First-principles data

Crystal; Space group; lab value; Method; Remark; Highest-frequency Γ mode without LO–TO splitting [1/cm]
Cu2CdSiS4; Pmn21; -; HSE; without LO-TO splitting; 531
c-indium(III) oxide; -; highest zone-centre phonon 628 cm⁻¹ (cubic bixbyite, powder, 300 K, Raman scattering); r²SCAN; without LO-TO splitting; 619
mullite-type Al5O6(BO3); -; -; B3LYP; without LO-TO splitting; 1391
samarium zirconate (Sm2Zr2O7); Fd-3m; -; r2SCANh; without LO-TO splitting; 774
Cu2Ga2Te3S; C2; -; r²SCAN; without LO-TO splitting; 301
Ba2ZnWO6; Fm-3m; highest zone-centre phonon 822 cm⁻¹ (powder, Raman); r2SCAN0; without LO-TO splitting; 856
lithium niobium oxide (LiNb2O5); P-1; -; PBEsol+U; without LO-TO splitting; 808
zinc molybdenum oxide (Zn3Mo2O9); P21/m; -; r²SCAN; without LO-TO splitting; 975
CdAlSbTe; Pca21; -; r²SCAN; without LO-TO splitting; 316
In2SiO5; C2/c; -; PBE0; without LO-TO splitting; 1021
Ca2ZrTiSi2O10; P-1; -; PBE0; without LO-TO splitting; 996